W₃Cr₃Ge₂ in #155 by GGA-PBEsol → ΔHf -0.03 eV per atom
zinc silicon nitride (ZnSiN₂) in #187 by rev-vdW-DF2 (remark: without LO-TO splitting) → ω_max(Γ) 711 cm⁻¹
MoNi7 in P-6m2 by HSE → ΔHf 0.23 eV per atom
C₁₀H₈N₆ in #14, under +1.12% shear between [100] and [010] by r2SCAN+D3(BJ) → effective mass of electrons 6.62 m_e
Ir₂C in #58 by GGA-PBEsol → density of states within about 0.2 eV of the Fermi energy 0.500 states/eV per atom
Hg2Al3GaTe8 in C2 by r²SCAN → theoretical minimum vertical band gap 1.494 eV
Al₄In₃P₄As₃ in #160 by PET-MAD-S 1.6 (machine-learned potential) → volume per atom 23.7 Å³ per atom
CuCoIrTa in #216 by r²SCAN → C44 130.9 GPa, Poisson's ratio νH in the Hill approximation 0.387
InB4AsPSb3 in P1 by HSE → theoretical band gap 0.00 eV
InAg₃ in #139 by r²SCAN → volume per atom 18.4 Å³ per atom [experiment: InAg3 (Pm-3m): volume = 17.79 Å³/atom (diffraction)]
μ-Nb6Fe7 in R-3m by GGA-PBEsol → magnetic moment 0.56 μB per atom
SnSe in P63/mmc by r²SCAN → volume per atom 27.7 Å³ per atom [experiment: SnSe (Fm-3m): volume = 27.27 Å³/atom (diffraction)]